Simulation summary

Ba2Na4Sn2SeS5Te2 [Cm] | PBEsol | theoretical smallest direct gap: 1.855 eV
AuAg [Pm-3m] | SCAN+rVV10 | density of states within about 0.2 eV of the Fermi level: 0.262 states/eV per atom | mean Fermi velocity: 13.77 10⁵ m/s | energy relative to the P21/m structure: 46.71 meV/atom
BaSrH2Br4 [P1], P1 ordered phase, 67% dissimilar pairs | rMS-RPBEl (remark: doubtful: it includes the strain energy of another functional's geometry) | energy relative to the Pm order: 1.131 meV/atom
FeIr6Cu [P4/mmm], -2.4% uniaxial deformation along [110] | SOGGA | net magnetic moment: 0.00 μB per atom
Hf2ZrO [Cc] | r²SCAN | volume: 17.4 Å³ per atom
C14H10 [P21], P = 3 GPa | HSE06+D3(BJ) | theoretical band gap: 3.36 eV
TaPt7 [Fm-3m] | MS-B86bl | formation energy: -0.35 eV per atom
MnP-type rhodium monoarsenide, +1.6% uniaxial deformation along [001] | PET-OMAD-S (machine-learned potential) | volume: 15.4 Å³ per atom [expt.: unstrained RhAs (Pnma): volume 15.09 Å³/atom (diffraction)]
LiSbO2 [P21/m] | PBE0 | theoretical band gap: 4.82 eV
Tl2NbBr2I4 [I4/mmm], at the lattice parameters of Cs2NbBr2I4 | HSE06 (remark: doubtful: a missing or small moment may come from starting with too little spin, or none) | density of states within about 0.2 eV of the Fermi level: 0.431 states/eV per atom
Ge3SiC6 [R3m] | HSE06 | theoretical band gap: 0.00 eV
V2Al [Cmcm] | PET-MAD-S 1.6 (machine-learned potential) | formation energy: -0.19 eV per atom